First-principles data

| Formula | Symmetry | System | Functional | Remark | Result | experiment |
|---|---|---|---|---|---|---|
| orthorhombic ordered Ba$_{0.5}$Sr$_{0.5}$InN | Imma | - | r2SCAN meta-GGA | - | formation energy per atom -0.54 eV per atom | - |
| orthorhombic CdAg$_{2}$GeS$_{2}$Se$_{2}$ | Fmm2 | - | HSE06 hybrid DFT | - | atomic volume 24.9 Å³/atom | - |
| wurtzite MgSe | - | -1% biaxial strain in the (0001) plane | GGA-PBEsol | - | calculated energy band gap 2.61 eV | unstrained MgSe (zinc blende, F-43m): band gap 4.05 eV (300 K) |
| cubic ReGe | P2$_{1}$3 | on the lattice of ReSi | GGA-PBEsol | - | total EPC strength λ 0.559; conduction-electron mean free path at room temperature 2.784 nm | - |
| SrCa3Rh4Sn4 | I4mm | - | GGA-PBEsol | - | polycrystalline longitudinal sound velocity 3.913 km s⁻¹; v$_{t}$ (polycrystal) 2.148 km s⁻¹; elastic-constant Debye temperature T$_{D}$ 249.9 K | - |
| cubic SnTi$_{3}$ | Pm$\bar{3}$m | +0.8% biaxial strain in the (001) plane | WC | - | calculated energy band gap 0.00 eV | - |
| Ag3Ga | Pm-3m | - | optB88-vdW | - | atomic volume 17.5 Å³/atom | - |
| BaCaPdO4 | P2/m | - | B3LYP+SOC | - | calculated energy band gap 2.52 eV | - |
| trigonal ZrLiSe$_{2}$ | P$\bar{3}$m1 | - | HSEsol | - | lowest ω$_{opt}$(Γ) (< 0 if imaginary) 149.9 cm⁻¹ | - |
| tetragonal SnGdC | P4/nmm | - | HSE06 hybrid DFT | doubtful: it relaxed to a cell whose proportions differ from the given one's by over 8% | electronic DOS in a window of about ±0.2 eV centered on the Fermi energy 0.474 states/eV per atom; spin polarization near the Fermi level -5.03 %; maximum local spin moment 6.970 μB | - |
| monoclinic Pd$_{2}$Cl$_{5}$F$_{3}$ | Cm | -3.6% biaxial strain in the (001) plane, other dimensions held | GGA-PBEsol | without LO-TO splitting | highest optical phonon frequency at Γ 613 cm⁻¹ | - |
| trigonal Ga$_{2}$InN$_{3}$ | P3m1 | +1.2% biaxial strain in the (0001) plane | PBEsol+D3(BJ) | - | E$_{strain}$ 3.651 meV atom⁻¹; avg. in-plane stress (+ = tension) 3.773 GPa | - |
| Sc2Rh6B | Fm-3m | - | DFT-LDA | - | atomic volume 13.5 Å³/atom | - |
| trigonal PtSn$_{2}$S$_{3}$Se$_{3}$ | P3m1 | - | SevenNet-l3i5+D3(BJ) (machine-learned potential) | - | atomic volume 22.0 Å³/atom | - |
| Rb2KTlI4 | P2/m | - | PET-MAD-S 1.6 (machine-learned potential) | - | formation energy per atom -1.61 eV per atom | - |
| monoclinic SnZnCu$_{2}$O$_{4}$ | C2/m | - | r2SCAN+D3(BJ) | - | electron effective mass m* 0.48 m0 | - |
| monoclinic In$_{2}$Ge$_{2}$O$_{7}$ | - | - | r2SCAN+D3(BJ) | - | atomic volume 12.9 Å³/atom | volume 12.73 Å³/atom (300 K, diffraction) |
| cubic InN | F$\bar{4}$3m | -1.2% biaxial strain in the (001) plane | GGA-PBEsol | - | E$_{strain}$ 1.971 meV atom⁻¹; avg. in-plane stress (+ = tension) -1.648 GPa | - |
| orthorhombic Cs2TaNbO6 | Imm2, orthorhombic | - | GGA-PBEsol | doubtful: it relaxed to a cell whose proportions differ from the given one's by over 8% | hole effective mass (harmonic mean over directions) 2.305 m0 | - |
| monoclinic KSbO$_{2}$ | C2/c | - | SevenNet-l3i5+D3(BJ) (machine-learned potential) | doubtful: it relaxed to a cell whose proportions differ from the given one's by over 8% | atomic volume 18.5 Å³/atom | - |
| tetragonal Pt$_{8}$MoCr | P4/m | - | r2SCAN meta-GGA | - | atomic volume 15.1 Å³/atom | - |
| monoclinic ordered Hf$_{0.5}$Zr$_{0.5}$O$_{2}$ | P2/c | - | PET-OMat-S (machine-learned potential) | - | atomic volume 14.4 Å³/atom | - |
| tetragonal Al$_{4}$FeCr$_{3}$ | P4/mmm | - | PET-OMat-S (machine-learned potential) | not the ground state; without LO-TO splitting | highest optical phonon frequency at Γ 344 cm⁻¹ | - |
| orthorhombic V$_{2}$ZnO$_{6}$ | Amm2 | at 2 GPa | r2SCAN meta-GGA | - | mean electronic dielectric constant ε$_{∞}$ 3.847; directionally averaged long-wavelength refractive index 1.962 | - |
| Fe2CoIr6 | P-31m | - | PET-OMat-S (machine-learned potential) | - | lowest ω$_{opt}$(Γ) (< 0 if imaginary) 81.02 cm⁻¹ | - |
| monoclinic SnGeHgO$_{2}$Cl$_{2}$ | Cm | - | GGA-PBEsol | - | hole effective mass (harmonic mean over directions) 1.266 m0 | - |
| orthorhombic ordered ZnSe$_{0.25}$Te$_{0.75}$ | Cmmm | - | HSE06 hybrid DFT | - | calculated energy band gap 0.00 eV | - |
| Zn2AsN3 | Cmc21 | - | r2SCAN meta-GGA | - | lowest ω$_{opt}$(Γ) (< 0 if imaginary) 122.2 cm⁻¹; mean electronic dielectric constant ε$_{∞}$ 5.756; directionally averaged long-wavelength refractive index 2.399 | - |
| K5ClI4 | Immm | - | rev-vdW-DF2 | - | atomic volume 41.1 Å³/atom | - |
| trigonal Rh$_{2}$Sc$_{3}$ | P$\bar{3}$m1 | - | SCAN | doubtful: it includes the strain energy of another functional's geometry | formation energy per atom -0.90 eV per atom | - |
| monoclinic Ga$_{4}$In$_{2}$AuAgLa$_{2}$ | C2 | - | r2SCAN meta-GGA | - | minimum first-shell coordination distance d$_{min}$ of Au 2.492 Å; longest Au–X distance (X = first-shell neighbor) 2.707 Å | - |
| cubic InIrFeHf | F$\bar{4}$3m | +1.2% biaxial strain in the (110) plane | r2SCAN meta-GGA | - | electronic DOS in a window of about ±0.2 eV centered on the Fermi energy 0.177 states/eV per atom; average v$_{F}$ 2.037 10⁵ m/s; E$_{strain}$ 5.378 meV atom⁻¹; avg. in-plane stress (+ = tension) 4.367 GPa | - |